Calculated properties

[HSE] Ag5Sn2 (space group P-1), +1.6% biaxial strain in the (010) plane: calculated bandgap energy = 0.00 eV
[RS-DDH] Ca4Zr3O10 (space group I4/mmm), on the lattice of Sr4Zr3O10: lowest photon energy hν with α ≥ 10 μm⁻¹ = 6.426 eV, optical reflectance for 589 nm light = 9.677 %, index of refraction at 589 nm = 1.903, optical extinction coefficient at a wavelength of 589 nm = 0.000, index of refraction at 193 nm = 2.629, optical extinction coefficient at a wavelength of 193 nm = 0.143
[TM] CaC₄O₄ (space group #141) (remark: doubtful): directional harmonic mean hole mass ⟨1/m_h*⟩⁻¹ = 3.132 m0
[HSE] Ga₂AuAgLa (space group #129), at the lattice parameters of LaRhAuGa₂: calculated bandgap energy = 0.00 eV
[GGA-PBEsol] Zn₄CdMgO₆ (space group #143): heat of formation = -1.61 eV atom⁻¹
[GGA-PBEsol] Ni₂SrO₆ (space group #162) (remark: doubtful: two programs disagree under PBEsol; without LO-TO splitting): highest Γ-point phonon frequency = 638 cm^-1
[LDA] Ga₄Au₃NiCa₂ (space group #115) (remark: doubtful: it includes the strain energy of another functional's geometry): heat of formation = -0.56 eV atom⁻¹
[G0W0+BSE] GeCl₃ (space group #148), pressure: 3 GPa: binding energy E_b of the lowest-energy direct exciton = 1.210 eV, lowest bright exciton energy = 5.665 eV, lowest photon energy hν with α ≥ 10 μm⁻¹ = 5.499 eV, optical reflectance for 589 nm light = 8.718 %, index of refraction at 589 nm = 1.838
[LDA] CdAu₂GeTe₄ (space group #121) (remark: doubtful: it includes the strain energy of another functional's geometry): heat of formation = -0.06 eV atom⁻¹
[HSE06+D3] ZnBiPTe (space group #166), (0001)-plane biaxial strain: -1%: calculated minimum direct band gap = 1.073 eV
[HSEsol] Tl2ZnF4 (space group I4/mmm), +1% biaxial strain in the (001) plane: calculated bandgap energy = 4.83 eV
[EAM (force field)] face-centered cubic Al: atomic volume = 16.6 Å^3/atom [experiment: volume = 16.41 Å³/atom (diffraction)]
[GGA-PBEsol] Hg₃PbTe₄ (space group #38), ordered variant in Imm2: atomic volume = 37.4 Å^3/atom
[MACE-MPA-0 (machine-learned potential)] LaPtAlO6 (space group P312), -2% biaxial strain in the (10-10) plane: elastic strain energy = 5.985 meV per atom, mean biaxial stress (tension positive) = -3.628 GPa
[HSE06+D3] C₉H₉NO₂ (space group #2), (001)-plane biaxial strain: -2.4%: atomic volume = 8.8 Å^3/atom [experiment: unstrained C9H9NO2 (P-1): volume = 9.20 Å³/atom (150 K, diffraction)]
[B1WC] PtCoBr₆ (space group #12), ↑↓↑↓ spin stacking of (001) planes: maximum atom-resolved spin moment = 2.553 Bohr magnetons
[GGA-PBEsol] ordered Ba₀.₅Sr₀.₅MgAg (space group #42): electronic density of states near the Fermi level (within about 0.4 eV) = 0.655 states/eV per atom
[MS-PBEl] SnPd₂Sc₂ (space group #127) (remark: doubtful: it includes the strain energy of another functional's geometry): heat of formation = -0.93 eV atom⁻¹
[PET-OMat-S (machine-learned potential)] InB₃SbAs₃ (space group #1) (remark: without LO-TO splitting): highest Γ-point phonon frequency = 621 cm^-1
[HSE] Cu₆LaAs₂ (space group #123): electronic density of states near the Fermi level (within about 0.2 eV) = 0.241 states/eV per atom
[GGA-PBEsol] La3Ru2Ge3 (space group C2/m), on the lattice of La3Ru2Sn3: electronic density of states near the Fermi level (within about 0.2 eV) = 0.541 states/eV per atom, arithmetic mean of the Voigt and Reuss shear moduli = 26.91 GPa, polycrystalline Young's modulus (Hill) = 65.98 GPa, polycrystalline Poisson's ratio ν (Hill average) = 0.226, longitudinal acoustic velocity (polycrystalline average) = 3.308 km s⁻¹, aggregate shear-wave velocity V_S = 1.969 km s⁻¹
[vdW-DF2] BaAl2ZrO6 (space group R-3): atomic volume = 15.6 Å^3/atom
[r²SCAN] Ga₃ZnTi₂ (space group #65), ε_[100] = -0.5%, uniaxial: maximum distance from Ti to its first-shell neighbors = 2.920 angstrom, average strain perpendicular to the loading direction = 0.136 %
[rev-vdW-DF2] ScCuTe₂ (space group #115): heat of formation = -0.69 eV atom⁻¹
[r²SCAN] Cd₂MgCl₆ (space group #12): electron band mass = 0.43 m0
[HISS] CH₅NS₂ (space group #7), pressure: 4 GPa: calculated minimum direct band gap = 2.695 eV
[GGA-PBEsol] double perovskite Sr2AlTaO6 (space group Fm-3m), +1.5% biaxial strain in the (110) plane: lowest photon energy hν with α ≥ 10 μm⁻¹ = 4.320 eV, optical reflectance for 589 nm light = 14.90 %, index of refraction at 589 nm = 2.258, optical extinction coefficient at a wavelength of 589 nm = 0.000, index of refraction at 193 nm = 2.005
[GGA-PBEsol] MnCo2Al (space group Fm-3m), -0.8% biaxial strain in the (110) plane: calculated bandgap energy = 0.00 eV
[PET-MAD-S 1.6 (machine-learned potential)] CuIrNb₂Ti₂ (space group #123) (remark: without LO-TO splitting): highest Γ-point phonon frequency = 301 cm^-1
[HSE] AgAu2Al3In (space group Amm2): electronic density of states near the Fermi level (within about 0.4 eV) = 0.325 states/eV per atom
[r²SCAN] CsIF (space group I4/mmm): incompressibility = 19 GPa
[PET-OMat-S+D3(BJ) (machine-learned potential)] C22H18B2 (space group P21/c) (remark: doubtful: it relaxed to a cell whose proportions differ from the given one's by over 8%): atomic volume = 8.8 Å^3/atom [experiment: volume = 9.31 Å³/atom (108 K, diffraction)]